formula; symmetry; case; method; remark; Θ_D (elastic) [K]; experiment
wurtzite AlN; P63mc; -; LDA; -; 926.7; Debye temperature = 966 K (single crystal, from elastic constants, average of measured single-crystal elastic constants)
YIn4N5; #87; -; PBEsol; -; 500.7; -
selenium (Se); #152; -; PBE; doubtful: it relaxed to a cell whose proportions differ from the given one's by over 8%; 129.2; Debye temperature = 150 K (hexagonal)
InAl5As6; #25; -; PET-MAD-S 1.6 (machine-learned potential); -; 347.0; -
CoFe; #65; -; MACE-MPA-0 (machine-learned potential); -; 470.7; -
YScAlN3; P3m1; -; r2SCAN; -; 726.5; -
Sn2GeSi3N8; #6; -; SevenNet-l3i5 (machine-learned potential); -; 502.5; -
InAl5P6; #25; -; PET-MAD-S 1.6 (machine-learned potential); -; 469.5; -
YInN2; #129; -; PBE; -; 518.1; -
B3P2N; #36; -; SevenNet-l3i5 (machine-learned potential); doubtful: it relaxed to a cell whose proportions differ from the given one's by over 8%; 905.7; -
MnAs4; #2; -; PET-OMat-S (machine-learned potential); -; 380.4; -
wurtzite boron antimonide; -; -; PBE; -; 469.7; -
gamma-nickel; -; -; PBE; -; 488.8; Debye temperature = 375 K (fcc)
K2TaSbO6; P4/mmm; -; PBEsol; -; 632.0; -
ordered AuAl1.25Ga0.75; #111; P-42m order with 58% unlike pairs; MACE-MPA-0 (machine-learned potential); -; 243.8; -
ordered Ga0.5Al0.5Sb; #8; -; PET-MAD-S 1.6 (machine-learned potential); -; 263.7; -
LaYSe3; #156; -; PBEsol; -; 178.1; -
indium arsenide (InAs); #194; -; PET-MAD-S 1.6 (machine-learned potential); -; 170.4; InAs (sphalerite, F-43m): Debye temperature = 249 K
TiZrC2; P4/mmm; on the lattice of TiTaC2; revPBE; -; 848.3; -
α-molybdenum disilicide; #139; -; CHGNet 0.3.0 (machine-learned potential); -; 362.9; Debye temperature = 759 K (single crystal, from elastic constants, from pulse-echo elastic constants at room temperature)
NaSbTe2; #166; -; PET-OMat-S (machine-learned potential); -; 180.2; -
purple plague (AuAl2); #225; -; PBEsol; -; 297.3; Debye temperature = 192 K (from 197Au recoil-free fraction, Mössbauer recoil-free fraction)
BAlNP; #26; -; PBEsol; -; 783.5; -
β-germanium nitride; #176; -; r2SCAN; -; 589.0; -
GaBP2; #160; -; PBEsol+D3(BJ); -; 599.4; -
fcc cobalt; -; -; PBE+rVV10L; -; 512.8; Debye temperature = 410 K (cubic)
LiPd; P-6m2; -; WC; -; 323.1; -
ScLuAl2O6; #164; -; PBE; -; 619.2; -
Li4GeCS6; #8; -; PBE; -; 273.5; -
Ag3Sn; #221; on the lattice of Pt3Sn; PBE; -; 260.6; -
InGaNAs; R3m; -; LDA; -; 323.1; -
zinc telluride (ZnTe); #180; -; PBEsol; -; 241.7; ZnTe (F-43m): Debye temperature = 220 K (from elastic constants, from measured elastic constants)